Task: estimate the MACE-MPA-0+D3(BJ) (machine-learned potential) result for Cd3O2S in Cc.
Answer: minimum optical phonon frequency ω_min at the Γ point (imaginary modes negative) 42.13 cm⁻¹

Q: What does DFT-r2SCAN give for CuCdGaS3 in Cm (remark: doubtful)?
A: The hole conductivity effective mass (directional harmonic mean) is 0.397 m₀.

Q: What does DFT-PBEsol give for the point defect Mo_Ni in nickel monosilicide in Pmmn (1 in 16)?
A: The energy of substitution is 1.00 eV.

Task: estimate the DFT-r2SCAN result for the Eu2CN2Cl2 (100) surface in C2/m (9.4 Å film).
Answer: maximum atom-resolved spin moment 6.837 Bohr magnetons

Q: What does DFT-r2SCAN give for IrCoCu2Al6 in P3m1?
A: The cell length a is 4.096 Å and the lattice parameter c is 10.04 Å.

Q: What does PBEsol+DMFT give for the FeIrB (010) surface in Fdd2 (9.7 Å film)?
A: The largest long-lived d-shell local moment in the paramagnetic state is 2.522 Bohr magnetons and the largest unscreened (instantaneous) d-shell local moment is 2.758 Bohr magnetons.

Task: estimate the r2SCAN+D3(BJ) result for Ag2BiInS4 in Pmn2_1 (remark: doubtful: it includes the strain energy of another functional's geometry).
Answer: heat of formation -0.41 eV/atom

Task: estimate the DFT-r2SCAN result for the point defect V_Ca^{0} in CaZnGe in P6_3/mmc (24-atom cell, from the pure elements).
Answer: formation enthalpy 3.49 eV

Task: estimate the r2SCAN-L result for the point defect As_O (site 2 of 3) in Ruddlesden–Popper Sr3Ti2O7 in I4/mmm (1 in 14) (remark: doubtful: it includes the strain energy of another functional's geometry).
Answer: energy of substitution 6.16 eV

Task: estimate the DFT-HSE06 result for the point defect Zn_Co in Ir2CoNi in I4/mmm (20% Zn) (remark: doubtful).
Answer: total spin moment per cell 23.35 Bohr magnetons

Q: What does PBEsol+D3(BJ) give for the gold (0001) surface in R-3m (7.1 Å film)?
A: The computed bandgap is 0.00 eV.
Measurements on bulk Au (Fm-3m) find a band gap of 0 eV (a metal, no gap).

Q: What does DFT-HSE06 give for the point defect Au_Sr^{0} in SrAuF4 in I4/mcm (24-atom cell, from the pure elements) (remark: doubtful: it includes the strain energy of another functional's geometry)?
A: The formation enthalpy is 9.76 eV.

Task: estimate the r2SCAN+D3(BJ)+SOC result for the Zr4NbN4 (100) surface in I4/m (10.6 Å film) (remark: doubtful: it includes the strain energy of another functional's geometry).
Answer: E_surf 2.56 J/m^2

Task: estimate the DFT-PBEsol result for the point defect Mn_In in delafossite copper indium oxide (1 in 7).
Answer: total spin moment per cell 3.926 Bohr magnetons and maximum atom-resolved spin moment 3.648 Bohr magnetons

Task: estimate the DFT-HSE06 result for the point defect Al_Ti^{0} in Ti2Cu3Al in P6_3/mmc (36-atom cell, from the pure elements) (remark: doubtful: it includes the strain energy of another functional's geometry).
Answer: formation enthalpy 0.11 eV

Q: What does MACE-MPA-0 (machine-learned potential) give for the point defect Ru_Co (site 1 of 5) in Fe3Co5 in P4mm (1 in 20)?
A: The energy of substitution is 0.66 eV.

Task: estimate the DFT-r2SCAN result for the point defect Ni_Ir in Ir2Co3 in I4/mmm (1 in 10).
Answer: density of states N(E) averaged over approximately EF ± 0.4 eV 1.080 states/eV per atom, spin polarization P close to the Fermi level -42.34 %, total spin moment per cell 32.35 Bohr magnetons and maximum atom-resolved spin moment 2.045 Bohr magnetons

Task: estimate the DFT-PBEsol result for the point defect Sc_Y^{0} in YScTe in P4/nmm (24-atom cell, from the pure elements).
Answer: formation enthalpy 0.46 eV

Task: estimate the HISS result for Al5PSb4 in R3m.
Answer: computed min. direct gap 1.272 eV and hole conductivity effective mass (directional harmonic mean) 0.239 m₀

Q: What does rVV10 give for AgInP2Se6 in P-31c (remark: doubtful: the gap is so narrow that the bands may be inverted)?
A: The electron effective mass m* is 0.15 m₀.

Task: estimate the DFT-PBEsol result for B5PAs3Sb in R3m.
Answer: computed bandgap 0.37 eV

Q: What does DFT-PBEsol give for Sc4IrNi2 in R-3m?
A: The density of states N(E) averaged over approximately EF ± 0.2 eV is 0.502 states/eV per atom, the G_VRH is 49.92 GPa, the E_Hill is 128.9 GPa, the elastic constant C11 is 171.8 GPa, the elastic constant C12 is 76.44 GPa and the elastic constant C13 is 71.73 GPa.

Q: What does DFT-r2SCAN give for the SnGeSeTe (11-20) surface in R3m (6.3 Å film)?
A: The IP is 4.92 eV.

Q: What does DFT-r2SCAN give for the Pd3NiZn2 (010) surface in Cmmm (19.0 Å film) (remark: doubtful)?
A: The spin polarization P close to the Fermi level is -41.60 %.

Q: What does DFT-r2SCAN give for the TaNiSi (100) surface in Pnma (9.2 Å film)?
A: The E_surf is 3.14 J/m^2.

Q: What does r2SCAN+D3(BJ)-ATM give for the point defect V_As^{0} (site 2 of 3) in InAl3PAs3 in P3m1 (32-atom cell, from the pure elements)?
A: The formation enthalpy is 4.46 eV.

Task: estimate the MS1 result for the RbK2P (110) surface in Fm-3m (14.0 Å film).
Answer: computed bandgap 0.59 eV

Q: What does WC give for Cu substituting for Ge in MnGaGe in P4/nmm (1 in 8)?
A: The density of states N(E) averaged over approximately EF ± 0.4 eV is 0.421 states/eV per atom, the spin polarization P close to the Fermi level is -17.09 % and the maximum atom-resolved spin moment is 2.109 Bohr magnetons.

Q: What does r2SCAN+D4 give for the point defect Sb_In^{0} (site 4 of 4) in In4Ga3As6Sb in R3m (42-atom cell) (remark: doubtful)?
A: The total spin moment per cell is 0.248 Bohr magnetons and the maximum atom-resolved spin moment is 0.058 Bohr magnetons.

Q: What does DFT-r2SCAN give for Te substituting for Se (next to 4 Zn) in CdZn7S6Se2 in P1 (1 in 4)?
A: The energy of substitution is 0.93 eV.

Q: What does PBEsol+U give for Zn3P2O8 in P-1?
A: The average volume per atom is 11.2 Å3/atom.
Experimentally, Zn3P2O8 (C2/c) has a volume of 12.80 Å³/atom (diffraction).

Q: What does DFT-r2SCAN give for the (11-20) surface of ThSi2 in P6/mmm (12.3 Å film)?
A: The density of states N(E) averaged over approximately EF ± 0.2 eV is 0.556 states/eV per atom.